Al3NO3 (space group R-3m) was studied in HSE06, where its calculated maximum gap around the Fermi energy equals 5.775 eV and its calculated ε(lowest unoccupied) − ε(highest occupied) equals 5.775 eV.
Within r²SCAN, Sb_Pb in β-PbO (substitution level 1/16) is found to have a calculated maximum gap around the Fermi energy of 2.327 eV and a calculated ε(lowest unoccupied) − ε(highest occupied) of 0.000 eV. Experimentally, undoped PbO (Pbcm) has a band gap of 2.7 eV (at an unstated temperature).
Within PBE, a neutral Cd-on-Hg antisite in Cd2HgS2Se (space group P3m1) (24-atom cell) is found to have a calculated maximum gap around the Fermi energy of 0.309 eV and a calculated ε(lowest unoccupied) − ε(highest occupied) of 0.309 eV.
Within HSE06, Ta_W in ordered W0.5Mo0.5O3 (space group P4cc) (substitution level 1/4) is found to have a calculated maximum gap around the Fermi energy of 0.658 eV and a calculated ε(lowest unoccupied) − ε(highest occupied) of 0.000 eV.
V_Se^{0} in BaCu2Se2 (space group I4/mmm) (25-atom host supercell) was studied in PBEsol, where its calculated maximum gap around the Fermi energy equals 0.474 eV and its calculated ε(lowest unoccupied) − ε(highest occupied) equals 0.474 eV. In experiments on undoped BaCu2Se2 (Pnma), the band gap is 1.63 eV (diffuse reflectance).
InGaSSe (space group P-6m2) was studied in HSE06, where its calculated maximum gap around the Fermi energy equals 1.602 eV and its calculated ε(lowest unoccupied) − ε(highest occupied) equals 1.602 eV.
In_Cd (site 1 of 6) in Cd6S5Se (space group Cm) (substitution level 1/18) was studied in PBEsol, where its calculated maximum gap around the Fermi energy equals 0.865 eV and its calculated ε(lowest unoccupied) − ε(highest occupied) equals 0.000 eV.
Mg_Zn^{0} (site 3 of 4) in MgCdZn4O6 (space group Cm) (24-atom host supercell) was studied in PBE+D3(BJ), where its calculated maximum gap around the Fermi energy equals 0.855 eV and its calculated ε(lowest unoccupied) − ε(highest occupied) equals 0.855 eV.
InGaAlAs3 (space group Imm2) was studied in PBE0, where its calculated maximum gap around the Fermi energy equals 1.946 eV and its calculated ε(lowest unoccupied) − ε(highest occupied) equals 1.946 eV.
Within PBEsol, monoclinic FePO4 (space group P21/c) is found to have a calculated maximum gap around the Fermi energy of 0.702 eV and a calculated ε(lowest unoccupied) − ε(highest occupied) of 0.702 eV.
CdHgSnS4 (space group I-4) was studied in PBE, where its calculated maximum gap around the Fermi energy equals 0.995 eV and its calculated ε(lowest unoccupied) − ε(highest occupied) equals 0.995 eV.
Ce_Si (site 1 of 2) in alpha-Si3N4 (substitution level 1/12) was studied in PBE0, where its calculated maximum gap around the Fermi energy equals 4.262 eV and its calculated ε(lowest unoccupied) − ε(highest occupied) equals 4.262 eV. In the lab, undoped Si3N4 (P31c) shows an optical gap of 5.6 eV (powder, diffuse reflectance edge).
Within r²SCAN, ordered In0.5Ga0.5AlO3 (space group P1) is found to have a calculated maximum gap around the Fermi energy of 2.815 eV and a calculated ε(lowest unoccupied) − ε(highest occupied) of 2.815 eV.
Within optB88-vdW, dolomite-type BaB2TiO6 (space group R-3) is found to have a calculated maximum gap around the Fermi energy of 2.518 eV and a calculated ε(lowest unoccupied) − ε(highest occupied) of 2.518 eV.
Within HSE06, ordered SnS0.5Se1.5 (space group P2/m) is found to have a calculated maximum gap around the Fermi energy of 1.331 eV and a calculated ε(lowest unoccupied) − ε(highest occupied) of 1.331 eV.
V_O^{0} (next to 6 Mg) in ordered Mg0.75Zn0.25O (space group Pm-3m) (32-atom host supercell) was studied in PBEsol, where its calculated maximum gap around the Fermi energy equals 1.417 eV and its calculated ε(lowest unoccupied) − ε(highest occupied) equals 1.417 eV.
Al5BN6 (space group R3) was studied in PBEsol, where its calculated maximum gap around the Fermi energy equals 4.326 eV and its calculated ε(lowest unoccupied) − ε(highest occupied) equals 4.326 eV.
Ca substituting for Y in Y2ScGaN4 (space group R-3m) (1 in 8) was studied in LDA, where its calculated maximum gap around the Fermi energy equals 0.620 eV and its calculated ε(lowest unoccupied) − ε(highest occupied) equals 0.000 eV.
Within HSE06@PBE, rock salt PbS is found to have a calculated maximum gap around the Fermi energy of 0.900 eV and a calculated ε(lowest unoccupied) − ε(highest occupied) of 0.900 eV. As measured, it has a band gap of 0.42 eV (NaCl type).
ordered Sn0.25Ge0.75Se0.75Te0.25 (space group Pm) was studied in optB88-vdW, where its calculated maximum gap around the Fermi energy equals 0.406 eV and its calculated ε(lowest unoccupied) − ε(highest occupied) equals 0.406 eV.
Within PBE, Sb substituting for Te (next to 1 Nb and 2 W) in a sheet of NbWTe4 (under +3% of biaxial strain in its plane, 1 in 24) is found to have a calculated maximum gap around the Fermi energy of 0.460 eV and a calculated ε(lowest unoccupied) − ε(highest occupied) of 0.000 eV.
Within PBE0@PBE, α-TeO2 is found to have a calculated maximum gap around the Fermi energy of 4.945 eV and a calculated ε(lowest unoccupied) − ε(highest occupied) of 4.945 eV. Experiment gives TeO2 (P41212) an optical gap of 3.75 eV (α).
Within PBE, LiAlS2 (space group P3m1) is found to have a calculated maximum gap around the Fermi energy of 1.490 eV and a calculated ε(lowest unoccupied) − ε(highest occupied) of 1.490 eV.
YSi2TaO8 (space group I-4m2) was studied in PBE, where its calculated maximum gap around the Fermi energy equals 3.346 eV and its calculated ε(lowest unoccupied) − ε(highest occupied) equals 3.346 eV.
anatase TiO2 (space group I41/amd) was studied in HSEsol, where its calculated maximum gap around the Fermi energy equals 3.598 eV and its calculated ε(lowest unoccupied) − ε(highest occupied) equals 3.598 eV. In the lab, it shows a band gap of 3.2 eV (anatase, bulk value).
Within PBE+D3(BJ), Au_Cd in CdS (space group R3m) (doped at 1 in 16, biaxially strained by -0.75% in the (111) plane) is found to have a calculated maximum gap around the Fermi energy of 0.785 eV and a calculated ε(lowest unoccupied) − ε(highest occupied) of 0.000 eV. In experiments on undoped CdS (wurtzite, P63mc), the band gap is 2.42 eV (at Γ).
Within revPBE+D3(BJ), Sb_Se in KNaSe (space group F-43m) (substitution level 1/8) is found to have a calculated maximum gap around the Fermi energy of 1.239 eV and a calculated ε(lowest unoccupied) − ε(highest occupied) of 0.000 eV.
Se_Te^{0} in ordered PbS0.5Se0.25Te0.25 (space group R3m) (32-atom host supercell) was studied in HSEsol, where its calculated maximum gap around the Fermi energy equals 0.738 eV and its calculated ε(lowest unoccupied) − ε(highest occupied) equals 0.738 eV.
Within r²SCAN, Cd_Na in Na2HgO2 (space group I4/mmm) (substitution level 1/10) is found to have a calculated maximum gap around the Fermi energy of 1.501 eV and a calculated ε(lowest unoccupied) − ε(highest occupied) of 0.000 eV.
Within rev-vdW-DF2, PtPdSe2S2 (space group P21/c) is found to have a calculated maximum gap around the Fermi energy of 0.243 eV and a calculated ε(lowest unoccupied) − ε(highest occupied) of 0.243 eV.
Si_i^{0} in ordered Ge0.5Si2.5N4 (space group Pm) (28-atom host supercell) was studied in HSE06@PBE, where its calculated maximum gap around the Fermi energy equals 2.523 eV and its calculated ε(lowest unoccupied) − ε(highest occupied) equals 2.523 eV.
MgCd2SeTe2 (space group P3m1) was studied in PBE, where its calculated maximum gap around the Fermi energy equals 0.474 eV and its calculated ε(lowest unoccupied) − ε(highest occupied) equals 0.474 eV.